First-principles data

When ditantalum boride in I4/mcm, No. 140 is calculated with HSE06 hybrid DFT, the D(E) averaged from about 0.2 eV below to about 0.2 eV above E<sub>F</sub> is 0.324 states/eV per atom. When monoclinic cobalt monogermanide is calculated with GGA-PBEsol, the D(E) averaged from about 0.2 eV below to about 0.2 eV above E<sub>F</sub> is 0.569 states/eV per atom, the Hill shear modulus is 92.71 GPa, the VRH Young's modulus is 235.9 GPa, the Poisson's ratio (Hill) is 0.272, the aggregate compressional wave velocity V<sub>P</sub> is 5.896 km s⁻¹ and the transverse acoustic velocity v<sub>T</sub> in polycrystalline form is 3.299 km s⁻¹. We ran GFN1-xTB (tight binding) on boron monophosphide in P4<sub>2</sub>/mnm, No. 136 and found that its electron effective mass is 0.75 m0. Experiment gives BP (zincblende, F-43m) an electron mass of 0.67 m_e (300 K). We ran PET-MAD-S 1.6 (machine-learned potential) on Zn2HgSe2Te in Cm and found that its ΔH<sub>f</sub> is -0.58 eV/atom. When W<sub>4</sub>MoN<sub>5</sub> in P-6m2, No. 187 is calculated with r2SCAN meta-GGA, the V/N is 10.2 Å3/atom. When rhombohedral KNbO3 in R3m (+1.5% shear strain between [11-20] and [1-100]) is calculated with optPBE-vdW, the electron effective mass is 0.76 m0. When Co<sub>2</sub>NiPd in P2<sub>1</sub>/m, No. 11 is calculated with EAM (force field), the bulk modulus is 165 GPa. When strontium metaniobate in P-31m, No. 162 (under 7.5 GPa pressure) is calculated with r2SCAN meta-GGA, the computed smallest valence-to-conduction band gap at the same k-point is 4.242 eV. Measurements on SrNb2O6 (P21/c) at ambient pressure find a band gap of 4.18 eV (powder, UV-vis diffuse reflectance absorption edge). When strontium aluminum niobate in P4/mmm, No. 123 is calculated with GGA-PBEsol (remark: doubtful), the harmonic mean of the directional hole effective masses is 1.219 m0. When CoAgNi<sub>5</sub> in R3m, No. 160 is calculated with r2SCAN meta-GGA, the ΔH<sub>f</sub> is 0.15 eV/atom. We ran CHGNet 0.3.0 (machine-learned potential) on BaVAs<sub>2</sub>O<sub>8</sub> in C2/m, No. 12 ((001) plane strained biaxially by +1%) and found that its strain energy per atom is 0.810 meV per atom and its average in-plane stress (tensile positive) is 0.846 GPa. When beta-UCdO<sub>4</sub> (+0.8% uniaxial strain parallel to [001]) is calculated with GGA-PBEsol (remark: without LO-TO splitting), the highest optical phonon frequency at Γ is 706 cm-1. We ran LDA+SOC on BaIrGeO<sub>6</sub> in P312, No. 149 and found that its computed bandgap energy is 0.00 eV. When Pd<sub>5</sub>Au<sub>2</sub>Cu in I4/mmm, No. 139 (+0.75% uniaxial strain parallel to [100]) is calculated with r2SCAN meta-GGA, the D(E) averaged from about 0.2 eV below to about 0.2 eV above E<sub>F</sub> is 0.897 states/eV per atom, the strain energy per atom is 0.410 meV per atom and the applied uniaxial stress (σ > 0 for tension) is 1.025 GPa. When Ba<sub>2</sub>Ir<sub>2</sub>Al<sub>7</sub>Tl in P2/m, No. 10 is calculated with r2SCAN meta-GGA (remark: doubtful), the D(E) averaged from about 0.4 eV below to about 0.4 eV above E<sub>F</sub> is 0.312 states/eV per atom. We ran HSE06 hybrid DFT on BaSiN<sub>2</sub>O<sub>8</sub> in C2/m, No. 12 and found that its computed bandgap energy is 6.05 eV. When Sr<sub>2</sub>ZrPbO<sub>6</sub> in C2/m, No. 12 is calculated with r2SCAN meta-GGA, the elastic Debye temperature θ<sub>D</sub> is 441.7 K. We ran GGA-PBEsol on Li<sub>3</sub>MgAl<sub>4</sub> in P-4m2, No. 115 and found that its V/N is 16.8 Å3/atom. We ran GGA-PBEsol on Ti<sub>5</sub>Cu<sub>3</sub>Co<sub>2</sub> in P3m1, No. 156 and found that its net magnetic moment μ is 0.10 μ_B/atom. When 2H-BaNiO3 in P63/mmc (-2% biaxial strain in the (0001) plane) is calculated with HSE06 hybrid DFT, the ε<sub>zz</sub> (z normal to the (0001) plane) is 0.527 %. We ran SCAN on ZrTi<sub>5</sub>C<sub>4</sub> in P3m1, No. 156 and found that its computed bandgap energy is 0.00 eV. When Mg<sub>8</sub>TiSi<sub>3</sub>O<sub>16</sub> in Pm, No. 6 is calculated with r2SCAN meta-GGA (remark: doubtful), the electron effective mass is 8.17 m0. We ran TASK on HgSnSeTe in P6<sub>3</sub>mc, No. 186 and found that its computed bandgap energy is 0.74 eV. We ran MACE-MPA-0 (machine-learned potential) on Y<sub>2</sub>Sc<sub>2</sub>InN<sub>5</sub> in C2, No. 5 and found that its bulk modulus is 176 GPa. We ran r2SCAN+D3(BJ) on RuSb<sub>4</sub> in C222<sub>1</sub>, No. 20 and found that its ΔH<sub>f</sub> is -0.13 eV/atom. We ran HSE06 hybrid DFT on Nb3Al2Mo4 in P-3m1 and found that its V/N is 16.2 Å3/atom. When Ba<sub>2</sub>PdNiSb<sub>2</sub> in P-6m2, No. 187 is calculated with HSE06 hybrid DFT, the ΔH<sub>f</sub> is -0.88 eV/atom. When Fe2PtAu3Ir2 in Pmmm (+1.6% biaxial strain in the (010) plane, other dimensions held) is calculated with GGA-PBEsol, the net magnetic moment μ is 1.06 μ_B/atom. We ran r2SCAN meta-GGA on Mg4Se2STe in I-42m and found that its V/N is 26.9 Å3/atom. When Nb<sub>8</sub>Ni<sub>3</sub>Pd in C2/m, No. 12 is calculated with HSE06 hybrid DFT, the V/N is 15.6 Å3/atom. We ran GGA-PBEsol on Mn<sub>3</sub>Co<sub>3</sub>Ni<sub>2</sub> in Immm, No. 71 and found that its V/N is 10.9 Å3/atom. We ran r2SCAN meta-GGA on SnZrO<sub>3</sub> in Amm2, No. 38 and found that its harmonic mean of the directional hole effective masses is 0.575 m0.